{"formula": "Ga4InPt3Ca2", "sg": "P-4m2, tetragonal", "case": "neutral antisite Ca on the Ga sublattice (site 2 of 3), supercell of 30 atoms", "xc": "r2SCAN+SOC", "mean density of states in a window of roughly ±0.4 eV centred on EF [states/eV per atom]": 0.418}
{"formula": "AlGaIn4Sb6", "sg": "C2, monoclinic", "case": "Cd substituting for In (site 2 of 4), on 1 of 12 sublattice sites", "xc": "r²SCAN", "remark": "doubtful: the cells may differ in a second way, such as a distortion that only some of them made, so their differences needn't come from the stated change", "energy of substitution [eV]": 0.04}
{"formula": "GdFe2B2", "sg": "I4/mmm", "case": "(100) surface, 5.4 Å film", "xc": "PET-OMat-S (machine-learned potential)", "E_surf [J m-2]": 2.62}
{"formula": "SrCaGe", "sg": "P4/nmm", "case": "(100) surface, 22.0 Å film", "xc": "HISS", "theoretical minimum vertical band gap [eV]": 0.802}
{"formula": "W2P3", "sg": "C2/m", "case": "(100) surface, 10.4 Å film", "xc": "GGA-PBEsol", "mean density of states in a window of roughly ±0.2 eV centred on EF [states/eV per atom]": 0.344}
{"formula": "Ir6Co2RhTi3", "sg": "P2/m, monoclinic", "xc": "LDA", "remark": "doubtful: it includes the strain energy of another functional's geometry", "E_mix (ref. Ti3RhCo8 and Ti3RhIr8, both P2/m) [meV atom⁻¹]": -17.71}
{"formula": "Ti2In2O7 (110) surface", "sg": "C2/m, monoclinic", "case": "d_slab = 5.2 Å", "xc": "MS-B86bl", "theoretical minimum vertical band gap [eV]": 3.273}
{"formula": "Ga5AlN5P", "sg": "P1, triclinic", "xc": "B1WC", "lowest photon energy hν with α ≥ 10 μm⁻¹ [eV]": 4.386, "reflectance R at λ = 589 nm [%]": 18.50, "n at 589 nm": 2.509, "k (589 nm)": 0.000, "n at 193 nm": 2.897, "k (193 nm)": 1.323}
{"formula": "Ni5Mn (100) surface", "sg": "Cmmm, orthorhombic", "case": "d_slab = 7.0 Å", "xc": "r²SCAN", "remark": "doubtful", "spin polarisation in the vicinity of the Fermi level [%]": -58.43}
{"formula": "Al2Ga2BAs5", "sg": "R3m, rhombohedral", "xc": "PET-OMat-S (machine-learned potential)", "remark": "without LO-TO splitting", "highest optical phonon frequency at Γ [cm-1]": 617}
{"formula": "GaPdMg", "case": "(10-10)-oriented slab, ~8 Å thick, indexed on the ordered crystal's axes, outermost Ga replaced by In", "xc": "r²SCAN", "theoretical band gap Eg [eV]": 0.00}
{"formula": "Mg2Au2Ag", "sg": "P4/mbm", "case": "(100) surface, 11.2 Å film", "xc": "HSE", "work function [eV]": 3.88}
{"formula": "SnCdPb3S5", "sg": "R3m, rhombohedral", "xc": "MACE-MPA-0 (machine-learned potential)", "formation energy from the elements [eV/atom]": -0.50}
{"formula": "CaSr4Te5 (110) surface", "sg": "I4/mmm, tetragonal", "case": "d_slab = 9.8 Å", "xc": "N12", "electron affinity (EA) [eV]": 2.33}
{"formula": "Pt3Ti5", "sg": "P63/mcm, hexagonal", "case": "neutral antisite Pt on the Ti sublattice (15-fold site), in the titanium-rich limit, using a cell of 32 atoms", "xc": "rVV10", "remark": "doubtful: it includes the strain energy of another functional's geometry", "defect formation enthalpy ΔHf [eV]": 1.55}
{"formula": "La2Rh5B4", "sg": "Fmmm", "measured": "volume 14.17 Å³/atom (diffraction)", "xc": "GGA-PBEsol", "volume [Å³ per atom]": 13.9}